Computed values

ScMnNi [No. 74] by r2SCAN meta-GGA -> D_calc 5.85 g/cm^3, decomposition energy ΔEd (compound minus competing phases) -19 meV atom⁻¹, cohesive energy Ec 4.32 eV per atom, DOS at the Fermi level 0.57 per eV per atom
Hg3Bi2P4 [No. 6] by r²SCAN+rVV10 -> average volume per atom 24.7 Å³/atom
low-temperature Mn4Al11(011) by r2SCAN meta-GGA -> surface energy 1.47 J/m^2
ScVO4 [No. 13] by r2SCAN meta-GGA -> average volume per atom 10.2 Å³/atom [expt.: ScVO4 (I41/amd): volume = 11.72 Å³/atom (diffraction)]
Sm2MoMn3Ge4 [No. 6] by r2SCAN meta-GGA -> D_calc 7.35 g/cm^3, decomposition energy ΔEd (compound minus competing phases) 214 meV atom⁻¹, DOS at the Fermi level 0.64 per eV per atom
Heusler Fe2VSi(110) by r2SCAN meta-GGA -> WF 4.63 eV
LiBa4MnWTeO12 [No. 156], double counting: following, kelvin: 600 by PBEsol+DMFT at 600 K -> proportion of states on the magnetic ions at the poorer edge of the DMFT band gap, defined as 0 if the gap is absent or set by a broad band 0.00 %
Sr2CdAs2 [No. 36] by r²SCAN+rVV10 -> B0 45 GPa
BaMoO3 [P4/mmm] by r²SCAN+U -> B0 176 GPa
L21 Fe2TiAl by GGA-PBEsol -> E_form -0.47 eV per atom
CdZn3O4 [No. 121] by AFQMC on cohesion (against r²SCAN) -> AFQMC correction to E_coh -0.02 eV per atom
NbMnAuSnSi [No. 11] by r2SCAN meta-GGA -> average volume per atom 17.9 Å³/atom
Zr2SnO6 [P21/c] by r²SCAN+rVV10 -> E_form -3.13 eV per atom
BaSrYNbO6 [No. 86] by r2SCAN meta-GGA -> net magnetization 0.00 Bohr magnetons per atom
CoGeMo2Se6 [No. 6] by r²SCAN+rVV10 -> D_calc 6.60 g/cm^3, decomposition energy ΔEd (compound minus competing phases) 65 meV atom⁻¹, cohesive energy Ec 4.25 eV per atom, DOS at the Fermi level 0.10 per eV per atom
GaHfSbO6 [No. 30] by r²SCAN+rVV10 -> D_calc 7.75 g/cm^3, decomposition energy ΔEd (compound minus competing phases) 43 meV atom⁻¹, cohesive energy Ec 5.78 eV per atom
ZnMnCrTe3 [P3m1] by r²SCAN+rVV10 -> site magnetic moment (max.) 4.46 Bohr magnetons, magnetization 0.34 T, magnitude of the spin polarisation of the Fermi-level density of states 69 %, magnetic energy difference ΔE = E_other − EFM (lowest-energy other order) -65 meV per magnetic atom
Ni2SiO5 [No. 6] by r²SCAN+U -> site magnetic moment (max.) 1.68 Bohr magnetons, magnetization 0.06 T
TiO2 [No. 227], NM calculation by r²SCAN+U -> D_calc 1.82 g/cm^3 [expt.: TiO2 (rutile, P42/mnm): density = 4.23 g/cm³ (from specific gravity)]
Ni3HfO5 [No. 2] by r²SCAN+U -> average volume per atom 10.3 Å³/atom
YMo5 [C2/m] by r2SCAN meta-GGA (remark: the magnetic order is undecided) -> net magnetization 0.01 Bohr magnetons per atom
Ru3GaGe2 [P4/mmm], (110) surface by r2SCAN meta-GGA -> surface energy 1.63 J/m^2
Ti3MnN [No. 221], double counting: fixed, bands: r2scan, kelvin: 600 by r²SCAN+DMFT at 600 K with a fixed double counting, paramagnetic -> DMFT bandgap Eg in the PM phase 0.0 eV, largest dynamically screened local magnetic moment along a single axis in the paramagnetic phase (DMFT) 2.23 Bohr magnetons, largest DMFT instantaneous on-site magnetic moment (z component) 2.89 Bohr magnetons
Hg2Ru2O7 pyrochlore by r²SCAN+rVV10 -> D_calc 8.98 g/cm^3, cohesive energy Ec 4.08 eV per atom
PbMg2O4 [No. 74] by r2SCAN meta-GGA -> net magnetization 0.00 Bohr magnetons per atom
Y3GaO6 [No. 148] by r²SCAN+U -> D_calc 5.34 g/cm^3
C15 LaPt2 by r2SCAN meta-GGA -> E_form -1.16 eV per atom
Ba3SrO3 [No. 2] by r2SCAN meta-GGA -> site magnetic moment (max.) 0.03 Bohr magnetons, magnetization 0.00 T, magnitude of the spin polarisation of the Fermi-level density of states 0.00 %
Ag2Th2N2TeSe [No. 99] by HSE06 hybrid DFT -> calculated minimum vertical gap between the valence and conduction bands 1.61 eV
NiPd6Hg5 [No. 123] by r2SCAN meta-GGA -> D_calc 14.09 g/cm^3, decomposition energy ΔEd (compound minus competing phases) 27 meV atom⁻¹, cohesive energy Ec 2.81 eV per atom, DOS at the Fermi level 0.33 per eV per atom
Ti3PtP2 [P-6m2] by r²SCAN+rVV10 -> calculated bandgap energy 0.00 eV
thorite (ThSiO4) by PBE0 -> calculated bandgap energy 7.74 eV